Task: estimate the DFT-r2SCAN result for Cr2TeO6 [P42/mnm] (spins ferromagnetic).
Answer: cell parameter a 4.552 Å, lattice parameter c 9.057 Å, mass density 5.797 g/cc and nearest-neighbor distance averaged over all atoms 1.939 Å
As measured, Cr2TeO6 (P42/mnm) has a = 4.545, c = 8.995 Å (4 K, neutron powder diffraction).

Task: estimate the DFT-HSE06 result for Mg2Cd3S3Se2 [Imm2].
Answer: cell parameter a 4.180 Å, b-axis lattice constant 4.187 Å, lattice parameter c 29.32 Å, mass density 4.141 g/cc, nearest-neighbor distance averaged over all atoms 2.529 Å and d_min(Cd–first shell) 2.554 Å

Q: What does DFT-r2SCAN give for chromium gallium carbide MAX phase (+3% uniaxial strain along [0001])?
A: The cell parameter a is 2.831 Å, the lattice parameter c is 12.77 Å, the mass density is 6.958 g/cc, the nearest-neighbor distance averaged over all atoms is 2.138 Å, the d_min(Cr–first shell) is 1.962 Å and the longest Cr–neighbour distance in the first coordination sphere is 1.962 Å.
When unstrained Cr2GaC (P63/mmc) is measured, a = 2.88, c = 12.61 Å and the density is 6.81 g/cm³ (theoretical density from lattice parameters).

Q: What does DFT-r2SCAN give for LaZnHfAs3 [P21/m] (+2.4% uniaxial strain along [001])?
A: The cell parameter a is 7.962 Å, the b-axis lattice constant is 3.963 Å, the lattice parameter c is 9.144 Å, the mass density is 7.271 g/cc, the nearest-neighbor distance averaged over all atoms is 2.649 Å and the d_min(La–first shell) is 3.011 Å.

Task: estimate the DFT-PBEsol result for Co2Ni3Al3 [Amm2] (at 7.5 GPa).
Answer: cell parameter a 3.689 Å, b-axis lattice constant 7.297 Å, lattice parameter c 6.433 Å, mass density 7.190 g/cc, nearest-neighbor distance averaged over all atoms 2.388 Å and d_min(Ni–first shell) 2.351 Å

Q: What does r2SCAN+D3(BJ) give for Hf3PtSe8 [P-3m1] (-3% biaxial strain in the (0001) plane)?
A: The cell parameter a is 3.620 Å, the lattice parameter c is 24.54 Å, the mass density is 8.121 g/cc, the nearest-neighbor distance averaged over all atoms is 2.600 Å, the d_min(Hf–first shell) is 2.636 Å and the longest Hf–neighbour distance in the first coordination sphere is 2.637 Å.

Q: What does DFT-r2SCAN give for infinite-layer LaNiO2 (at 5 GPa)?
A: The cell parameter a is 3.913 Å, the lattice parameter c is 3.330 Å, the mass density is 7.476 g/cc, the nearest-neighbor distance averaged over all atoms is 2.110 Å, the d_min(La–first shell) is 2.569 Å and the longest La–neighbour distance in the first coordination sphere is 2.569 Å.
Experimentally, LaNiO2 (infinite-layer tetragonal, P4/mmm) at ambient pressure has a = 3.958, c = 3.363 Å (300 K, powder XRD).

Task: estimate the DFT-r2SCAN result for AgBi2F8 [C2/m] (at 20 GPa).
Answer: cell parameter a 12.73 Å, b-axis lattice constant 3.965 Å, lattice parameter c 5.200 Å, mass density 9.329 g/cc, nearest-neighbor distance averaged over all atoms 2.163 Å and d_min(F–first shell) 2.080 Å